DFT results

* triclinic C<sub>20</sub>H<sub>16</sub>Br<sub>4</sub>FeS<sub>8</sub>Se<sub>8</sub> [P-1], -2.4% equibiaxial strain in (010), other strain components zero: HSE06+D3(BJ) total magnetic moment per atom 0.09 μ_B/atom
* rhombohedral Y<sub>2</sub>SSe<sub>2</sub> [R3m], at the lattice parameters of Bi<sub>2</sub>SSe<sub>2</sub>: DD-RSH-CAM calculated band gap 3.24 eV
* trigonal VTi<sub>2</sub>Pt<sub>2</sub>S<sub>10</sub> [P-3m1]: rev-vdW-DF2 N(E) within ~0.4 eV of E<sub>F</sub> 0.344 states/eV per atom, electron spin polarization in an energy window around E<sub>F</sub> 33.04 %, largest single-site spin moment (m<sub>max</sub>) 1.090 Bohr magnetons
* tetragonal AuCu<sub>2</sub>Al [P4/mmm], at the lattice parameters of PdCu<sub>2</sub>Al: HSE calculated band gap 0.00 eV
* rhombohedral Sn<sub>4</sub>P<sub>5</sub>N<sub>3</sub> [R3]: r²SCAN volume per atom 17.0 Å³ per atom
* hexagonal nitrogen [P6<sub>3</sub>/mmc], under 1.5 GPa pressure: HSE06+D3 volume per atom 17.7 Å³ per atom
* monoclinic RbLiTeBr<sub>4</sub>Cl<sub>2</sub> [C2], at the lattice parameters of CsLiTeBr<sub>4</sub>Cl<sub>2</sub>: vdW-DF-cx electron effective mass m* 1.72 m_e
* orthorhombic La<sub>4</sub>Au<sub>3</sub>Ag [Pmm2]: GGA-PBEsol (remark: without LO-TO splitting) highest-frequency Γ mode without LO–TO splitting 123 cm^-1
* rhombohedral YCoF<sub>6</sub> [R-3], at the lattice parameters of InCoF<sub>6</sub>: r²SCAN electron spin polarization in an energy window around E<sub>F</sub> -100 %, largest single-site spin moment (m<sub>max</sub>) 3.246 Bohr magnetons
* trigonal SrMnWO<sub>6</sub> [P312]: TM volume per atom 13.4 Å³ per atom
* CuV2O6 [P-1], -2% uniaxial strain along [001]: HSE lattice parameter a 3.613 Å, b-axis length 5.074 Å, c 6.658 Å, volumetric mass density 3.715 g/cc, average nearest-neighbor distance ⟨d<sub>NN</sub>⟩ 1.718 Å, shortest bond length from O to its first coordination sphere 1.630 Å [expt.: CuV2O6 (P-1): a = 3.543 Å (diffraction, on the paper's own axes)]
* triclinic C<sub>14</sub>H<sub>14</sub>N<sub>4</sub>O<sub>6</sub> [P-1], under 3 GPa pressure: HSE06+D3(BJ) calculated E<sub>g</sub> (direct) 3.542 eV
* trigonal W<sub>3</sub>S<sub>2</sub>Se<sub>4</sub> [P3m1], uniaxial [11-20] strain of +1.5%, laterally clamped: rev-vdW-DF2 calculated E<sub>g</sub> (direct) 0.692 eV
* monoclinic FeCo<sub>3</sub>Pd<sub>4</sub>Ni<sub>6</sub> [Pm]: v2-sregTM total magnetic moment per atom 0.99 μ_B/atom
* PbMgSe2 [R-3m], P-1 order with 50% unlike pairs: r²SCAN heat of formation -1.02 eV/atom
* rock-salt scandium nitride [Fm-3m], +0.75% isotropic strain within the (110) plane: HSE12 calculated E<sub>g</sub> (direct) 2.327 eV, strain energy per atom 1.920 meV/atom, average in-plane normal stress (+ tensile, − compressive) 3.799 GPa [expt.: unstrained ScN (rock-salt, Fm-3m): smallest direct gap 2.1 eV]
* rhombohedral Fe<sub>6</sub>C<sub>3</sub>N<sub>2</sub> [R-3m], under 2 GPa pressure: HSE N(E) within ~0.4 eV of E<sub>F</sub> 0.256 states/eV per atom
* hexagonal Pd<sub>5</sub>AuSb<sub>3</sub> [P6<sub>3</sub>/mcm], under 2.5 GPa pressure: r²SCAN lattice parameter a 8.004 Å, c 5.694 Å, volumetric mass density 11.51 g/cc, average nearest-neighbor distance ⟨d<sub>NN</sub>⟩ 2.707 Å, average of the 9 shortest interatomic distances from the Sb site 2.836 Å
* HfSnO4 [P-4m2], at 3 GPa: PET-MAD-S 1.6 (machine-learned potential) volume per atom 11.1 Å³ per atom
* triclinic KB<sub>3</sub>S<sub>5</sub> [P1]: HSE06+BSE lowest direct exciton binding energy 0.979 eV, optical gap (lowest bright exciton) 2.914 eV, index of refraction n at a wavelength of 589 nm accounting for electron-hole attraction 2.317
* cubic Rb<sub>3</sub>CrTe<sub>4</sub> [I-43m]: r²SCAN N(E) within ~0.2 eV of E<sub>F</sub> 0.586 states/eV per atom, electron spin polarization in an energy window around E<sub>F</sub> 98.77 %, largest single-site spin moment (m<sub>max</sub>) 1.947 Bohr magnetons
* tetragonal CaPdAgSn<sub>2</sub> [I-4m2]: rMS-RPBEl volume per atom 24.0 Å³ per atom
* monoclinic Cu<sub>2</sub>HgSiSeS<sub>2</sub>Te [Cm]: HSE volume per atom 22.5 Å³ per atom
* CdCoC4N4Se4 [I-4]: HSE (remark: doubtful: it includes the strain energy of another functional's geometry) heat of formation 0.13 eV/atom